In the lab, NaFeO2 (R-3m) shows a formation enthalpy of -698 kJ/mol (trigonal, 298 K). With r2SCANh, we obtain for α-NaFeO₂ (space group R-3m) an E_f of -1.85 eV atom⁻¹.

Calculations on CaP₄O₁₁ (space group P2₁/c) with r2SCAN+rVV10 yield a modulus of rigidity of 22 GPa and an elastic modulus (E) of 54 GPa.

In experiments on K2HgBr4 (phase not stated), the formation enthalpy is -963.6 kJ/mol, or -1.427 eV/atom. Calculations on the potassium mercury bromide K₂HgBr₄ (space group Pbam) with r2SCAN+rVV10 yield an E_f of -1.37 eV atom⁻¹.

Calculations on AgHgSI (space group Pmma) with HSE06 yield a calculated VBM–CBM gap of 2.34 eV.

Calculations on monoclinic FeNbO4 (space group P2/c) with r2SCAN+U yield an E_f of -2.48 eV atom⁻¹.

Calculations on the Nd-Mg-Pt compound NdMg₅Pt₃ (space group Amm2) with PBEsol (remark: 4f moments left out) yield a magnetization M of 0.00 μB per atom.

Calculations on the Ta-V-Mn compound TaV₄Mn₅ (space group I4/mmm) with r2SCAN yield a magnetization M of 0.18 μB per atom.

Calculations on the Lu-Pt compound Lu₅Pt₃ (space group P6₃/mcm) with r2SCAN yield an average volume per atom of 22.1 Å3/atom.

With HSE06, we obtain for the lithium chromium nitride Li₄CrN₃ (space group Ibca) a calculated VBM–CBM gap of 0.97 eV.

Calculations on the barium hafnium selenide BaHfSe₃ (space group P6₃/mmc) with HSE06+D3 yield an E_f of -1.87 eV atom⁻¹.

Calculations on CaSmCrO4 (space group Cmc21) with r2SCAN+U yield a mass density of 5.92 g/cc and an E_hull (compound itself excluded from the hull) of 44 meV per atom.

Calculations on Li₂Sr₂BN₃ (space group R-3m) with r2SCAN+rVV10 yield a calculated VBM–CBM gap of 1.29 eV.

With DD-r2SCANH with spin-orbit coupling, we obtain for Rb2CuTaS4 (space group C2) a calculated VBM–CBM gap of 4.16 eV.

Calculations on the Zr-Ti-Al compound ZrTi₅Al₃ (space group P-6m2) with PBEsol yield a magnetization M of 0.00 μB per atom.

Calculations on Ni2Ta9S6 (space group P-62m) with r2SCAN+rVV10 yield an average volume per atom of 17.6 Å3/atom.

With r2SCAN, we obtain for the cesium aluminum fluoride Cs₂AlF₅ (space group P-6m2) a mass density of 3.85 g/cc, an E_hull (compound itself excluded from the hull) of 57 meV per atom and an atomization energy per atom of 4.62 eV atom⁻¹.

With r2SCAN, we obtain for the lutetium mercury fluoride Lu₂HgF₈ (space group Cm) a mass density of 8.53 g/cc and an atomization energy per atom of 5.06 eV atom⁻¹.

As measured, BaCO3 (Pnma) has a volume of 15.23 Å³/atom (298 K, diffraction). With PBE, we obtain for orthorhombic BaCO₃ (space group Pnma) an average volume per atom of 15.8 Å3/atom.

Calculations on the strontium iron oxide SrFe₂O₄ (space group I-4) with r2SCAN+U yield a calculated VBM–CBM gap of 3.13 eV.

Calculations on FeThI₅Br (space group C2/m) with r2SCAN+U yield a calculated Eg^dir of 1.80 eV.

Calculations on Zn₂NCl (space group Pna2₁) with rev-vdW-DF2 yield a magnetization M of 0.00 μB per atom.

Calculations on the potassium sodium molybdenum fluoride K₂NaMoF₆ (space group Fm-3m) with r2SCAN+U yield a maximum atomic magnetic moment μ_max of 1.72 Bohr magnetons and a FM stabilisation energy against the most favourable competing order of 0.0 meV per magnetic atom.

Calculations on the sodium tantalum niobium oxide Na₂TaNbO₆ (space group P2₁) with r2SCAN yield a calculated VBM–CBM gap of 2.95 eV.

With HSE06, we obtain for brannerite-type MgV₂O₆ a calculated Eg^dir of 4.17 eV.